Q: What does HSE06 give for K4CaZnO4 (space group I222)?
A: The computed band gap is 3.71 eV.

Q: What does HSE06 give for Li2BeSiS4 (space group I-4)?
A: The computed least direct gap is 4.23 eV and the density is 2.10 g/cm³.

Q: What does r2SCAN+rVV10 give for Ba2GeS (space group Pnma)?
A: The highest plasma frequency is 1.10 eV and the ratio of the highest to the middle plasma frequency is 1.6.

Task: estimate the r2SCAN+rVV10 result for Ba2BiSbAs (space group Imm2).
Answer: density 6.64 g/cm³, energy above competing phases 28 meV/atom, cohesive energy 3.60 eV/atom and states at Fermi level 0.41 per eV per atom

Task: estimate the r2SCAN result for Y2Mg4Cd2Te (space group I4/mmm).
Answer: density 4.79 g/cm³, energy above competing phases 123 meV/atom, cohesive energy 2.55 eV/atom and states at Fermi level 0.42 per eV per atom

Q: What does the Bethe-Salpeter equation (on r2SCAN's bands) give for KNO (space group C2/m)?
A: The binding energy of the lowest singlet exciton by the Bethe-Salpeter equation is 2.489 eV and the height of the lowest singlet exciton above the lowest triplet is 1103.5 meV.

Q: What does HSE06 give for LiScAs2O7 (space group C2)?
A: The volume is 12.5 Å³/atom.

Q: What does r2SCAN+rVV10 give for CsPdTlAs2 (space group Cmcm)?
A: The static permittivity is 24.8.

Q: What does r2SCAN+rVV10 give for BaGeF6 (space group R-3m)?
A: The volume is 13.5 Å³/atom.
In experiments on it, the volume is 13.63 Å³/atom (diffraction).

Task: estimate the r2SCAN+rVV10 with independent particles and HSE06's gap, at long wavelengths result for Li2CaTeI2 (space group R3m).
Answer: long-wave birefringence by independent particles 0.012 and long-wave refractive index by independent particles 2.02

Q: What does r2SCAN+rVV10 give for RbCdAs (space group P63/mmc)?
A: The net moment is 0.00 μB/atom.

Task: estimate the HSE06 result for BaNiO2 (space group Cmcm).
Answer: computed least direct gap 3.72 eV

Task: estimate the G0W0@r2SCAN (with r2SCAN's spin-orbit coupling added) result for CaSnF6 (space group R-3).
Answer: computed least direct gap by G0W0 with spin-orbit coupling 10.69 eV and computed excess of the least direct gap over the band gap by G0W0 with spin-orbit coupling 0.03 eV

Q: What does r2SCAN give for Sc6Ir7Al16 (space group Fm-3m) (remark: the magnetic order is undecided)?
A: The net moment is 0.03 μB/atom.

Q: What does r2SCAN give for Sr2Cu2Se (space group R-3m)?
A: The net moment is 0.00 μB/atom.

Q: What does r2SCAN+rVV10 give for CoO(OH) (space group R3m)?
A: The energy of formation is -1.29 eV/atom.